MACE-MPA-0 (machine-learned potential) predicts that Ag5Cu2 in I4/mmm has an enthalpy of formation of 0.04 eV/atom.
optB88-vdW gives KHBr2 in I4/mcm an enthalpy of formation of -1.48 eV/atom.
r2SCAN gives Mg2GeSiP4 in I-4 an enthalpy of formation of -0.46 eV/atom.
PBEsol gives LaLi2NaP2 in P-3m1 an enthalpy of formation of -0.93 eV/atom.
PET-MAD-S 1.6+D3(BJ) (machine-learned potential) predicts that C8H6Cl2N2 in Pca21 has an enthalpy of formation of -0.12 eV/atom.
vdW-DF2 predicts that Ta2Co2AlAs in I-42d has an enthalpy of formation of -0.42 eV/atom.
r2SCAN gives BiAlRbH in P3m1 an enthalpy of formation of -0.37 eV/atom.
mBEEF gives RbBeAs in P63/mmc an enthalpy of formation of -0.47 eV/atom.
r²SCAN+D3(BJ) predicts that SnZrS3Se in Cm has an enthalpy of formation of -1.10 eV/atom.
vdW-DF2 gives Cd6SSeTe4 in Cm an enthalpy of formation of -0.43 eV/atom.
PBEsol gives Pt5Fe in P4/mmm an enthalpy of formation of -0.10 eV/atom.
PBEsol gives SnHfSi4CGe5 in R3 an enthalpy of formation of 0.29 eV/atom.
PET-OMat-S (machine-learned potential) gives Pt3Co4 in Imm2 an enthalpy of formation of -0.06 eV/atom.
r2SCAN gives VWHf2C4 in R-3m an enthalpy of formation of -0.69 eV/atom.
HSE06 gives Sr2Ca2Si3GeN4 in Pm an enthalpy of formation of -0.66 eV/atom.
r²SCAN+D4 predicts that As4Se3 in R-3m (remark: doubtful: it includes the strain energy of another functional's geometry) has an enthalpy of formation of -0.06 eV/atom.
HSE06 gives Ga3NbTa4 in I4/mmm (remark: doubtful: it includes the strain energy of another functional's geometry) an enthalpy of formation of -0.22 eV/atom.
r²SCAN+D3(BJ) gives WMo3Se8 in P-6m2 an enthalpy of formation of -0.72 eV/atom.
r2SCAN predicts that Au8TaZr3 in Immm has an enthalpy of formation of -0.45 eV/atom.
PBEsol+D3(BJ) gives HgZn5Te6 in P1 (remark: doubtful: it includes the strain energy of another functional's geometry) an enthalpy of formation of -0.08 eV/atom.
GAM predicts that PdCuFe2Te8 in C2/m (remark: doubtful: it includes the strain energy of another functional's geometry) has an enthalpy of formation of 0.30 eV/atom.
LDA predicts that Ca4Pt4Si3Ge in R3 has an enthalpy of formation of -0.98 eV/atom.
optPBE-vdW predicts that Ir4MnTa3 in Cmmm (remark: doubtful: it includes the strain energy of another functional's geometry) has an enthalpy of formation of -0.56 eV/atom.
PBEsol predicts that B2 LaMg has an enthalpy of formation of -0.09 eV/atom. Experiment gives it a formation enthalpy of -17.991 kJ/mol (298 K).
PBEsol gives In3BP2Sb2 in Pm an enthalpy of formation of 0.08 eV/atom.
MACE-MPA-0 (machine-learned potential) gives Al4Co5Ti3 in Pmm2 an enthalpy of formation of -0.43 eV/atom.
rMS-RPBEl predicts that GeBi6Te10 in R-3m (remark: doubtful: it includes the strain energy of another functional's geometry) has an enthalpy of formation of -0.19 eV/atom. Measurements on it find a formation enthalpy of -312.8 kJ/mol (powder, 298 K, EMF of concentration cells).
r2SCAN gives HfBaAs2O8 in P-3m1 an enthalpy of formation of -2.45 eV/atom.
PBEsol gives Hf15Co in Cmmm an enthalpy of formation of 0.09 eV/atom.
rev-vdW-DF2 predicts that Bi4Sb2Te9 in Cm has an enthalpy of formation of -0.19 eV/atom.
LDA gives Fe3Ir4V in I4/mmm (remark: not the ground state; doubtful: it includes the strain energy of another functional's geometry) an enthalpy of formation of -0.12 eV/atom.
rSCAN gives Ga3Co4Nb in I4/mmm (remark: doubtful: it includes the strain energy of another functional's geometry) an enthalpy of formation of -0.28 eV/atom.